| formula | space group | system | method | remark | result | measured |
|---|---|---|---|---|---|---|
| NaCuMnSe₂ | No. 156 | - | HSE06 | - | net magnetic moment 1.00 μB/atom | - |
| D019 WIr3 | P63/mmc | - | r2SCAN | - | formation energy -0.36 eV/atom | - |
| WB₂ (tungsten diboride) | No. 166 | - | rSCAN | doubtful: it includes the strain energy of another functional's geometry | formation energy -0.34 eV/atom | - |
| VFe₂Pt₂ | No. 12 | - | r2SCAN | doubtful: it includes the strain energy of another functional's geometry | formation energy -0.35 eV/atom | - |
| Th₂CuAgAs₂O₂ | No. 115 | - | TPSS | - | density of states within about 0.4 eV of the Fermi level 0.046 states/eV per atom | - |
| wurtzite zinc monosulfide | - | - | WC | - | calculated band gap 2.32 eV | band gap = 3.91 eV (2H, 2 K, gap at Gamma) |
| ordered Mo₀.₇₅W₀.₂₅SSe | No. 6 | - | HSE06+D3 | - | volume 19.0 Å³/atom | - |
| TlAlPSb | No. 25 | - | r2SCAN | - | volume 28.3 Å³/atom | - |
| ordered SrSe₀.₂₅S₀.₂₅Te₀.₅ | No. 25 | - | r2SCAN | - | volume 33.5 Å³/atom | - |
| IrGe | No. 194 | - | LDA | - | density of states within about 0.4 eV of the Fermi level 0.367 states/eV per atom | - |
| Ni₂Au | No. 164 | - | OFR2 | doubtful: it includes the strain energy of another functional's geometry | formation energy 0.19 eV/atom | - |
| Ba₂PtCuBi₂ | No. 187 | - | r2SCAN | - | density 8.394 g/cm³; mean distance to the nearest neighbour 3.020 Å; lattice constant a 4.701 Å; lattice constant c 9.832 Å; mean distance from Bi to its 3 nearest neighbours 2.714 Å | - |
| WFePt₂ | No. 123 | - | PBEsol | - | net magnetic moment 0.82 μB/atom | - |
| ordered Hf₀.₅Ti₀.₅S₂ | No. 164 | 2/2 SL | rVV10 | doubtful: the gap is so narrow that the bands may be inverted | hole mass (harmonic mean over directions) 0.678 m_e | - |
| HoCsS₂ | No. 166 | - | PBEsol | not the ground state | largest spin moment on one atom 3.817 μB | - |
| ordered Hg₀.₅Cd₀.₅S₀.₅Te₀.₂₅Se₀.₂₅ | No. 160 | 1/1 SL | r2SCAN | - | density 6.426 g/cm³; mean distance to the nearest neighbour 2.608 Å; lattice constant a 4.340 Å; lattice constant c 42.60 Å; mean distance from Te to its 4 nearest neighbours 2.787 Å; mean distance from Se to its 4 nearest neighbours 2.668 Å | - |
| Sr₂AgPdAu₈ | No. 187 | 1/1 SL | r2SCAN | - | density 12.95 g/cm³; mean distance to the nearest neighbour 2.878 Å | - |
| NbIrSi | No. 216 | - | PBEsol | doubtful | mean electronic relative permittivity 21.10; long-wavelength refractive index (mean over directions) 4.593 | - |
| Mg2TiNb2In | Cm | 2 + 2 superlattice | PBEsol | - | density of states within about 0.4 eV of the Fermi level 0.834 states/eV per atom | - |
| Ba₂FeRuO₆ | No. 225 | - | PBEsol+U | - | density of states within about 0.4 eV of the Fermi level 0.406 states/eV per atom; spin polarisation near the Fermi level 39.62 %; largest spin moment on one atom 4.009 μB | - |
| SrMgCu₂ | No. 123 | - | r2SCAN | - | formation energy 0.06 eV/atom | - |
| TiNbCo₄ | No. 51 | 2/2 SL | SevenNet-0 (machine-learned potential) | - | shear modulus (Hill average) 53.92 GPa; Young's modulus (Hill average) 147.6 GPa; Poisson's ratio (Hill average) 0.368; longitudinal speed of sound in a polycrystal 5.582 km/s; transverse speed of sound in a polycrystal 2.548 km/s; elastic Debye temperature 368.0 K | - |
| BaAlSnH | No. 156 | - | PBEsol | - | formation energy -0.54 eV/atom | - |
| TaPt₃ | No. 187 | - | RPA@r2SCAN | - | formation energy -0.36 eV/atom | - |
| YHf2N3 | P-3m1 | - | PET-OMat-S (machine-learned potential) | - | formation energy -1.84 eV/atom | - |
| SnSb (tin antimonide) | No. 53 | 4/4 SL | PBEsol | - | calculated band gap 0.00 eV | SnSb (alloy, R-3m): band gap = 0 eV (metallic, no gap) |
| VPd₂ | No. 71 | - | vdW-DF3-opt2 | - | calculated band gap 0.00 eV | - |
| AgAuCu₂Co₂Sn₂ | No. 47 | 1/1 SL | HISS | - | volume 14.7 Å³/atom | - |
| FeNiZn4CdAg | Pmmm | 1 + 1 superlattice | PBEsol | doubtful | net magnetic moment 0.30 μB/atom | - |
| RaN₂ | No. 15 | - | HSE06 | - | calculated band gap 0.00 eV | - |
| VPdPt | No. 59 | 2/2 SL | vdW-DF3-opt2 | - | formation energy -0.43 eV/atom | - |
| YLu | No. 187 | 1/1 SL | r2SCAN | - | density of states within about 0.4 eV of the Fermi level 1.562 states/eV per atom | - |